Simulation summary

Task: estimate the PBE0 result for a neutral native S interstitial in WSSe (space group P-6m2, no. 187) (cell size N_atoms = 24).
Answer: calculated widest DOS gap near the Fermi level EF 1.784 eV and calculated energy separation between the highest filled and lowest empty states 1.784 eV
As measured, WSSe (P3m1) has an optical gap of 1.9 eV (film, 1 layer, 0 K, photoluminescence).

Q: What does mBJ give for MgAu2TiGe2 (space group R3m, no. 160)?
A: The calculated widest DOS gap near the Fermi level EF is 0.262 eV and the calculated energy separation between the highest filled and lowest empty states is 0.262 eV.

Task: estimate the LAK result for a neutral Te-on-Bi antisite (site 2 of 2) in SnBi4Te7 (space group P-3m1, no. 164) (cell size N_atoms = 36).
Answer: calculated widest DOS gap near the Fermi level EF 0.426 eV and calculated energy separation between the highest filled and lowest empty states 0.000 eV

Q: What does DFT-r2SCAN give for Ge incorporated on the Si sublattice (site 1 of 2) in LuSi2NbO8 (space group I-4m2, no. 119) (site fraction 1/8)?
A: The calculated widest DOS gap near the Fermi level EF is 3.134 eV and the calculated energy separation between the highest filled and lowest empty states is 3.134 eV.

Q: What does optB88-vdW give for P incorporated on the O sublattice (site 6 of 6) in ordered In0.5Ga1.5O3 (space group Cm, no. 8) (site fraction 1/18)?
A: The calculated widest DOS gap near the Fermi level EF is 0.691 eV and the calculated energy separation between the highest filled and lowest empty states is 0.691 eV.
As measured, In0.5Ga1.5O3 (alloy) has a band gap of 4.55 eV (film).

Q: What does DFT-HSE06 give for Ge substituting for Ga in a sheet of InGaSSe (1 in 9) (remark: doubtful: the k-mesh, or the interpolation on it, may be too coarse)?
A: The calculated widest DOS gap near the Fermi level EF is 1.103 eV, the net spin magnetic moment per cell is 1 μB and the largest atomic spin magnetic moment is 0.169 μB.

Q: What does DFT-r2SCAN give for a neutral Pt-on-Br antisite in K2PtBr4 (space group P4/mmm, no. 123) (biaxially strained by +2.4% in the (001) plane (ordered-cell indices), supercell of 28 atoms)?
A: The calculated widest DOS gap near the Fermi level EF is 0.715 eV and the calculated energy separation between the highest filled and lowest empty states is 0.626 eV.

Task: estimate the mBJ result for Te incorporated on the Se sublattice in ordered PbSe0.25S0.75 (space group Pm-3m, no. 221) (site fraction 1/4).
Answer: calculated widest DOS gap near the Fermi level EF 0.832 eV and calculated energy separation between the highest filled and lowest empty states 0.832 eV

Task: estimate the HSE06@PBE result for normal spinel MgAl2O4.
Answer: calculated widest DOS gap near the Fermi level EF 6.845 eV and calculated energy separation between the highest filled and lowest empty states 6.845 eV

Q: What does DFT-HSE06 give for GaAl2As2Sb (space group P3m1, no. 156)?
A: The calculated widest DOS gap near the Fermi level EF is 0.672 eV and the calculated energy separation between the highest filled and lowest empty states is 0.672 eV.

Q: What does DFT-r2SCAN give for InBAlAs3 (space group Imm2)?
A: The calculated widest DOS gap near the Fermi level EF is 0.477 eV and the calculated energy separation between the highest filled and lowest empty states is 0.477 eV.

Q: What does optB86b-vdW give for Mg3Sb2 (space group P-3m1) (under -1.5% of biaxial strain in the (0001) plane)?
A: The calculated widest DOS gap near the Fermi level EF is 0.284 eV and the calculated energy separation between the highest filled and lowest empty states is 0.284 eV.
Experimentally, unstrained Mg3Sb2 (P-3m1) has a band gap of 0.8 eV.

Task: estimate the DFT-HSE06 result for a neutral Mg vacancy defect (site 1 of 2) in Mg2Pb3SnS6 (space group P3m1, no. 156) (cell size N_atoms = 36).
Answer: calculated widest DOS gap near the Fermi level EF 0.951 eV and calculated energy separation between the highest filled and lowest empty states 0.951 eV

Q: What does HSEsol give for Lu2YN3 (space group Immm, no. 71)?
A: The calculated widest DOS gap near the Fermi level EF is 0.894 eV and the calculated energy separation between the highest filled and lowest empty states is 0.894 eV.

Q: What does PBEsol+D3 give for P incorporated on the C sublattice (site 1 of 5) in 15R-SiC (site fraction 1/20)?
A: The calculated widest DOS gap near the Fermi level EF is 0.802 eV and the calculated energy separation between the highest filled and lowest empty states is 0.000 eV.
In the lab, undoped SiC (15R, R3m) shows a band gap of 2.99 eV.

Q: What does WC give for PtAs2 (space group Pa-3)?
A: The calculated widest DOS gap near the Fermi level EF is 0.201 eV and the calculated energy separation between the highest filled and lowest empty states is 0.201 eV.
Experiment gives it a band gap of 0.55 eV.

Task: estimate the DFT-PBE result for ordered In0.5Al0.5P0.5As0.5 (space group P3m1, no. 156).
Answer: calculated widest DOS gap near the Fermi level EF 0.849 eV and calculated energy separation between the highest filled and lowest empty states 0.849 eV

Q: What does DFT-HSE06 give for a neutral Sn vacancy defect in a sheet of SnO (cell size N_atoms = 36)?
A: The calculated widest DOS gap near the Fermi level EF is 3.561 eV and the calculated energy separation between the highest filled and lowest empty states is 0.000 eV.

Task: estimate the DFT-PBEsol result for a neutral Al vacancy defect (4-fold site) in sillimanite (Al2SiO5) (cell size N_atoms = 32).
Answer: calculated widest DOS gap near the Fermi level EF 4.515 eV and calculated energy separation between the highest filled and lowest empty states 0.089 eV
Measurements on undoped Al2SiO5 (Pnma) find a band gap of 9.1 eV (single crystal, XPS valence edge plus core-level electron energy loss onset).

Task: estimate the rev-vdW-DF2 result for Pb incorporated on the Al sublattice in ScAlSe3 (space group P3m1, no. 156) (site fraction 1/7).
Answer: calculated widest DOS gap near the Fermi level EF 1.519 eV and calculated energy separation between the highest filled and lowest empty states 0.000 eV

Q: What does DFT-PBEsol give for a neutral N vacancy defect (site 1 of 8) in ordered In0.25Al0.75N (space group P3m1, no. 156) (cell size N_atoms = 48) (remark: doubtful: the moment doesn't fit the electron count, so bands are partly filled on this k-mesh)?
A: The calculated widest DOS gap near the Fermi level EF is 1.016 eV and the calculated energy separation between the highest filled and lowest empty states is 0.000 eV.

Task: estimate the PBE0 result for AgBiMo2O8 (space group I-4, no. 82).
Answer: calculated widest DOS gap near the Fermi level EF 4.083 eV and calculated energy separation between the highest filled and lowest empty states 4.083 eV

Task: estimate the DFT (LDA) result for Nb substituting for W in SrWO4 (space group C2/c) (1 in 4).
Answer: calculated widest DOS gap near the Fermi level EF 4.067 eV and calculated energy separation between the highest filled and lowest empty states 0.000 eV

Q: What does DFT-PBE give for a neutral Cr vacancy defect in LaCrO3 (space group R-3c, no. 167) (cell size N_atoms = 30) (remark: doubtful: the moment doesn't fit the electron count, so bands are partly filled on this k-mesh)?
A: The calculated widest DOS gap near the Fermi level EF is 1.215 eV and the calculated energy separation between the highest filled and lowest empty states is 0.000 eV.
Measurements on undoped LaCrO3 (Pnma) find a band gap of 3.21 eV (powder).